Simulation summary

Compound & Symmetry & Case & expt. & Functional & Remark & Result \\
\hline
ZnScNb2N5 & P2/m & - & - & DFT (r2SCAN) & - & net magnetization 0.0 μB per atom \\
spinel MnFe2O4 & Fd-3m & (311) surface & - & r2SCAN+U & - & surface energy γ 1.4 J/m² \\
AuMgYO$_{3}$ & P3m1, no. 156 & - & - & DFT (r2SCAN) & - & V/N 15 Å³ per atom \\
OsSb$_{2}$O$_{7}$ & Cmmm, no. 65 & - & - & r2SCAN+rVV10 & - & density ρ 6.76 g cm⁻³; ΔE vs. competing phases 185 meV/atom; cohesion energy 4.62 eV per atom; DOS(E$_{F}$) 0.10 per eV per atom \\
Zr$_{2}$P$_{4}$O$_{11}$F$_{6}$ & P2$_{1}$/m, no. 11 & (101) surface & - & r2SCAN+rVV10 & - & surface energy γ 0.1 J/m² \\
Pd$_{4}$Ni$_{2}$Sc & Cmmm, no. 65 & - & - & DFT (r2SCAN) & the magnetic order is undecided & maximum local moment m$_{max}$ 0.87 μB; μ$_{0M}$ 0.21 T; magnitude of the spin polarisation of the Fermi-level density of states 54 %; FM stabilisation energy against the most favourable competing order 0.0 meV per magnetic atom \\
Fe$_{5}$Mn$_{4}$ & P2$_{1}$/m, no. 11 & - & - & DFT (r2SCAN) & - & net magnetization 0.0 μB per atom \\
barium trimolybdate & P2$_{1}$/c, no. 14 & - & - & hybrid DFT (HSE06) & - & net magnetization 0.0 μB per atom \\
CoMoMg & F$\bar{4}$3m, no. 216 & - & - & DFT (r2SCAN) & - & density ρ 6.32 g cm⁻³; ΔE vs. competing phases 586 meV/atom; cohesion energy 3.44 eV per atom; DOS(E$_{F}$) 1.14 per eV per atom \\
SnHgCs$_{2}$ & Cmcm, no. 63 & start: HSE06 & - & G0W0 from HSE06 & - & smallest direct quasiparticle gap from G0W0 on top of HSE06 0.96 eV; smallest vertical gap relative to the band gap E$_{g}$, both from HSE06-based G₀W₀ 0.00 eV \\
CaMnO$_{8}$P$_{2}$ & #12 & - & - & r2SCAN+U & - & net magnetic moment per magnetic atom with unconstrained spin directions 0.00 μB \\
Ta$_{10}$Cu$_{9}$F$_{60}$ & P$\bar{1}$, no. 2 & - & - & r2SCAN+U & - & V/N 14 Å³ per atom \\
Ta$_{2}$NdRbO$_{6}$ & P$\bar{1}$, no. 2 & - & - & DFT (r2SCAN) & 4f moments left out & net magnetization 0.0 μB per atom \\
Cd$_{2}$AsSe$_{4}$F & P1, no. 1 & - & - & r2SCAN+rVV10 & - & ΔH$_{f}$ -0.7 eV per atom \\
PtMn$_{2}$O$_{6}$ & P$\bar{3}$1m, no. 162 & - & - & r2SCAN+U+rVV10 & - & density ρ 6.81 g cm⁻³; ΔE vs. competing phases 96 meV/atom \\
Ag3AlGe2 & P-4m2 & - & - & DFT (r2SCAN) & - & net magnetization 0.0 μB per atom \\
V$_{2}$Ti$_{2}$Sr$_{3}$NaN$_{8}$ & P4mm, no. 99 & - & - & DFT (r2SCAN) & - & density ρ 4.45 g cm⁻³; ΔE vs. competing phases 61 meV/atom; cohesion energy 5.32 eV per atom \\
Fe3AlO6 & R3 & - & - & hybrid DFT (HSE06) & - & V/N 10 Å³ per atom \\
CrFe$_{2}$O$_{6}$ & R3m, no. 160 & - & - & r2SCAN+U & - & V/N 13 Å³ per atom \\
FeSrSi$_{2}$O$_{6}$ & I4/m, no. 87 & - & - & r2SCAN+U & - & density ρ 3.76 g cm⁻³; ΔE vs. competing phases 77 meV/atom \\
AlCu$_{3}$O$_{6}$ & Ia$\bar{3}$, no. 206 & - & - & DFT (r2SCAN) & - & net magnetization 0.0 μB per atom \\
Hg$_{3}$Na$_{2}$Ge$_{2}$ & R$\bar{3}$m, no. 166 & - & - & DFT (r2SCAN) & - & net magnetization 0.0 μB per atom \\
stannic selenide & Pa$\bar{3}$, no. 205 & - & SnSe2 (P-3m1): volume = 25.74 Å³/atom (diffraction) & r2SCAN+rVV10 & - & V/N 29 Å³ per atom \\
Ta3Ir3Bi2 & Cm & - & - & r2SCAN+rVV10 & - & V/N 21 Å³ per atom \\
SrCu3O4 & Pm-3n & - & - & r2SCAN+U & - & density ρ 6.20 g cm⁻³; ΔE vs. competing phases 68 meV/atom \\
tetragonal silicon(IV) sulfide & - & - & - & DFT (r2SCAN) & - & net magnetization 0.0 μB per atom \\
Sc3N & P63/mmc & - & - & DFT (r2SCAN) & - & V/N 18 Å³ per atom \\
Cr2SnO5 & R-3m & - & - & r2SCAN+U+rVV10 & - & ΔH$_{f}$ -1.9 eV per atom \\
NaSbN$_{2}$ & I$\bar{4}$2d, no. 122 & - & - & DFT (r2SCAN) & - & density ρ 4.65 g cm⁻³; ΔE vs. competing phases 301 meV/atom; cohesion energy 3.24 eV per atom \\
Be4As2S & I-4m2 & - & - & r2SCAN+rVV10 & - & shear modulus 69 GPa; elastic modulus 164 GPa \\
tetragonal perovskite VPbO$_{3}$ & - & - & volume = 13.45 Å³/atom (90 K, diffraction) & DFT (r2SCAN) & - & V/N 14 Å³ per atom \\
phosphorus monoxide & Cmce, no. 64 & - & - & r2SCAN+rVV10 & - & density ρ 2.41 g cm⁻³; ΔE vs. competing phases 340 meV/atom; cohesion energy 4.37 eV per atom \\